{"formula": "Ir5Pt3Ni2", "sg": "Cm", "case": "Cm order with 50% unlike pairs", "xc": "PBEsol", "average volume per atom [Å^3/atom]": 14}
{"formula": "ZnZrO3", "sg": "Pnma", "xc": "MACE-MPA-0 (machine-learned potential)", "remark": "without LO-TO splitting", "highest optical phonon frequency at Γ [cm^-1]": 692}
{"formula": "ordered Sc0.6In0.4N", "sg": "Immm", "xc": "LDA (VWN)", "calculated lowest direct band-gap energy E_dir [eV]": 0.978}
{"formula": "Zn7Se6Te", "sg": "R3m", "xc": "mBEEF", "directionally averaged hole effective mass (harmonic mean) [m₀]": 0.337}
{"formula": "Sc2InGaN4", "sg": "Ima2", "xc": "r2SCAN", "calculated band gap E_g [eV]": 2.2}
{"formula": "V3W5", "sg": "Im-3m", "case": "ε_[111] = -2.4%, uniaxial", "xc": "r2SCAN", "lattice constant a [Å]": 6.183, "theoretical density [g/cm^3]": 15.07, "mean nearest-neighbor separation [Å]": 2.620, "minimum first-shell distance around V [Å]": 2.620, "largest V–ligand distance in the first coordination shell [Å]": 2.696, "mean lateral strain ε_lat [%]": 0.803}
{"formula": "HfMnIr2", "sg": "Fm-3m", "xc": "HSE03", "N(E) within ~0.2 eV of E_F [states/eV per atom]": 0.147, "spin polarization P close to the Fermi level [%]": 88.76, "modulus of rigidity (Hill average) [GPa]": 83.24, "isotropic Young's modulus in the Voigt–Reuss–Hill (VRH) scheme [GPa]": 221.3, "C11 [GPa]": 272.0, "C12 [GPa]": 187.9}
{"formula": "NbW8", "sg": "I4/mmm", "xc": "rev-vdW-DF2", "N(E) within ~0.2 eV of E_F [states/eV per atom]": 0.431}
{"formula": "NbPdSi", "sg": "Pnma", "case": "-2.4% isotropic strain within the (010) plane", "xc": "r2SCAN", "lattice constant a [Å]": 6.309, "b lattice parameter [Å]": 3.863, "lattice parameter c [Å]": 7.273, "theoretical density [g/cm^3]": 8.520, "mean nearest-neighbor separation [Å]": 2.470, "minimum first-shell distance around Pd [Å]": 2.390, "measured": "NbPdSi (Pnma): a = 6.43, b = 3.767, c = 7.444 Å (Guinier powder X-ray diffraction, on the paper's own axes)"}
{"formula": "Sc5HfLi4", "sg": "P4/mmm", "case": "using the Sc5HfCu4 cell parameters", "xc": "AM05", "N(E) within ~0.2 eV of E_F [states/eV per atom]": 1.334}
{"formula": "InGa5P2Sb4", "sg": "P3m1", "case": "+0.75% biaxial strain in the (0001) plane", "xc": "r2SCAN", "average volume per atom [Å^3/atom]": 27}
{"formula": "Sn2GeN", "sg": "P63/mmc", "xc": "MACE-MPA-0 (machine-learned potential)", "remark": "without LO-TO splitting", "highest optical phonon frequency at Γ [cm^-1]": 165}
{"formula": "C4H4O2", "sg": "P21", "case": "at p = 1.5 GPa", "xc": "LDA", "calculated lowest direct band-gap energy E_dir [eV]": 3.351}
{"formula": "PbSn2Be2Te5", "sg": "I4mm", "xc": "GW (G0W0 from HSE06)", "remark": "doubtful", "calculated band gap E_g [eV]": 0.2}
{"formula": "RbScO2", "sg": "R-3m", "xc": "PBEsol0", "calculated band gap E_g [eV]": 5.6}
{"formula": "PbGeBr4", "sg": "C2/m", "xc": "SCAN+rVV10", "calculated band gap E_g [eV]": 2.4}
{"formula": "Pt2NiIrAl6", "sg": "P3m1", "xc": "PBEsol+DMFT", "largest screened d-shell local moment in the paramagnetic phase [μ_B]": 0.014, "max. instantaneous d moment [μ_B]": 0.952, "quasiparticle mass enhancement factor m*/m_b": 1.035}
{"formula": "AgAl2S4", "sg": "P-42m", "case": "+0.5% isotropic strain within the (001) plane", "xc": "PET-OMat-S (machine-learned potential)", "average volume per atom [Å^3/atom]": 23}
{"formula": "C5H8Te3", "sg": "C2/c", "case": "at p = 2 GPa", "xc": "GW (G0W0 from r²SCAN)", "calculated lowest direct band-gap energy E_dir [eV]": 1.754}
{"formula": "LiCa2AgCl6", "sg": "R3", "xc": "N12", "electron effective mass [m₀]": 0.57}
{"formula": "Zr4NO", "sg": "I41md", "case": "uniaxial [001] strain of -3%, laterally clamped", "xc": "MACE-MPA-0 (machine-learned potential)", "strain energy E_s [meV per atom]": 13.13, "uniaxial normal stress (compression negative) [GPa]": -8.752}
{"formula": "Mo4ZrSTe9", "sg": "Cm", "xc": "r²SCAN+rVV10", "theoretical density [g/cm^3]": 7.057, "mean nearest-neighbor separation [Å]": 2.683, "lattice constant a [Å]": 23.29, "b lattice parameter [Å]": 3.560, "lattice parameter c [Å]": 9.482, "angle β between the conventional lattice vectors a and c [deg]": 97.73}
{"formula": "Al2Ga2Sb3As", "sg": "P3m1", "xc": "PBEsol", "average volume per atom [Å^3/atom]": 27}
{"formula": "La3AsS3", "sg": "P21/m", "case": "ε_[001] = +1.6%, uniaxial", "xc": "SCAN0", "calculated lowest direct band-gap energy E_dir [eV]": 1.744}